* C15H18FeLiN (P-1): r2SCAN+rVV10 electrons per atom (filled shells, H 1s) 0.7, band centre from the valence band top (filled shells, H 1s) -6.60 eV
* Ce2PbAt2 (P-3m1): DFT-HSE06 theoretical band gap 0.48 eV
* LuPt2Si2 (P4/nmm): DFT-r2SCAN absorption of a small sphere in water (400 to 700 nm) 20 μm²/μm³, absorption of a small sphere in water (700 to 1350 nm) 8.1 μm²/μm³
* InPuBr4 (C2/c): r2SCAN+rVV10 net moment 0.83 μB/atom
* C14H9BrN2 (P2_1): r2SCAN + SOC valence spin splitting 11 meV, conduction spin splitting 0.00 meV
* LaSc5 (R32): DFT-r2SCAN mean Bader basin volume (La) 42.5 Å³, mean Bader basin volume (Sc) 22.1 Å³
* YMnIrGe2 (I-4m2), 193Ir Mössbauer spectrum: DFT-r2SCAN isomer shift against Ir metal (Ir) -0.42 mm/s
* MnGaICl4 (C2/m): r2SCAN+U+rVV10 electron mass within layers 0.51 m_e, electron density of states mass 0.59 m_e, effective density of conduction states at 300 K 1.1e+19 per cm³, distance to the next conduction band of its spin 0.20 eV, hole mass 5.2 m_e, hole mass within layers 13 m_e
* Sr3Ac2UP6 (C2/m): DFT-HSE06 theoretical band gap 1.32 eV
* Ba4Pd3Au (Pmm2): DFT-r2SCAN nearest neighbours (Pd–Au) 2.92 Å, nearest neighbours (Pd–Pd) 2.94 Å, nearest neighbours (Ba–Pd) 3.28 Å
* nickel cobalt cyclotetraphosphate (NiCoP4O12) (C2/c): r2SCAN+U volume 11.7 Å³/atom; vs measured: volume 11.67 Å³/atom (diffraction)
* La5Pt2As (I4/mcm): DFT-r2SCAN absorption of a small sphere in water (400 to 700 nm) 23 μm²/μm³, absorption of a small sphere in water (700 to 1350 nm) 5.6 μm²/μm³